DFT results

We ran rev-vdW-DF2 on bismuth orthosilicate (Bi4Si3O12) in I-43d, #220 and found that its rigidity modulus μ of the isotropic aggregate is 52.5 GPa, its polycrystalline Young's modulus E is 125 GPa, its isotropic transverse contraction ratio is 0.185, its elastic tensor component C11 is 143 GPa, its elastic tensor component C12 is 27.5 GPa and its elastic tensor component C13 is 27.5 GPa.
Measurements on In2Li2GeS6 (Cc) find a band gap of 3.45 eV (powder). When In2Li2GeS6 in Cc, #9 is calculated with HSE06+D3, the theoretical VBM–CBM gap is 3.05 eV.
Experimentally, LaGaO3 (Pnma) has a band gap of 4.4 eV. We ran mBJ on orthorhombic lanthanum gallate (on the r2SCAN structure) and found that its theoretical smallest direct gap is 4.57 eV.
Experimentally, GeI2 (P-3m1) has a band gap of 2.59 eV (optical measurement). We ran mBJ on CdI2-type germanium diiodide (on the r2SCAN+rVV10 structure) and found that its theoretical VBM–CBM gap is 2.38 eV.
As measured, GaAsO4 (P3121) has a C11 of 59.3 GPa (by Brillouin spectroscopy, on a single crystal) and a C12 of 21.1 GPa (single crystal, Brillouin spectroscopy). When α-quartz-type gallium orthoarsenate is calculated with PBE+D3, the rigidity modulus μ of the isotropic aggregate is 21.7 GPa, the polycrystalline Young's modulus E is 54.5 GPa, the isotropic transverse contraction ratio is 0.255, the elastic tensor component C11 is 53.7 GPa, the elastic tensor component C12 is 22.1 GPa and the elastic tensor component C13 is 24.6 GPa.
In experiments on InSmBa2Te5 (Cmc21), a = 4.535, b = 20.151, c = 14.086 Å (153 K, diffraction, on the paper's own axes). When InSmBa2Te5 in Cmc2_1, #36 is calculated with PBE+D3, the unit-cell edge length a is 4.549 Å, the length of lattice vector b is 20.102 Å and the unit-cell parameter c is 14.026 Å.
When trirutile nickel tantalate is calculated with RPBE (remark: of the electrons alone, at long wavelengths), the refractive index n is 2.53 and the Δn is 0.0825.
When m-lanthanum niobate is calculated with DFT-LDA, the E_f is -3.47 eV atom⁻¹.
When Dy (P63/mmc) is measured, the C33 is 79 GPa (single crystal, 300 K), the C44 is 24.3 GPa (single crystal) and the C66 is 26.4 GPa (hexagonal, single crystal, 4.2 K). We ran DFT-LDA on hcp Dy in P63/mmc and found that its elastic tensor component C33 is 92.3 GPa, its elastic tensor component C44 is 23.0 GPa and its elastic tensor component C66 is 28.4 GPa.
We ran vdW-DF2 on CsSbSe2 in P2_1/c, #14 and found that its unit-cell edge length a is 8.244 Å, its length of lattice vector b is 10.393 Å, its unit-cell parameter c is 7.717 Å and its β angle is 101.23 °.
When orthorhombic lanthanum indate is calculated with BEEF-vdW, the E_f is -2.53 eV atom⁻¹.
We ran r2SCAN+rVV10 on potassium red bronze (Mo3KO9) and found that its E_f is -2.19 eV atom⁻¹.
When K3Cr2P3S12 in P21/c is calculated with DFT (PBE) (remark: it relaxed far from the starting structure), the unit-cell edge length a is 10.049 Å, the length of lattice vector b is 12.851 Å, the unit-cell parameter c is 19.589 Å and the β angle is 113.55 °.
As measured, UO2 (Fm-3m) has a C44 of 64.1 GPa (single crystal, 300 K). We ran BLYP on cubic urania and found that its elastic tensor component C33 is 356 GPa, its elastic tensor component C44 is 58.8 GPa and its elastic tensor component C66 is 58.8 GPa.
In experiments on Ge (Fd-3m), the volume is 22.63 Å³/atom (298 K, diffraction). We ran DFT (PBEsol) on germanium (Ge) and found that its volume per atom is 22.8 Å3/atom.
As measured, LaBr3 (P63/m) has an optical gap of 5.4 eV (10 K, synchrotron luminescence excitation spectra). We ran HSE06 hybrid DFT on hexagonal lanthanum(III) bromide in P6_3/m, #176 (on the r2SCAN+rVV10 structure) and found that its theoretical VBM–CBM gap is 4.64 eV.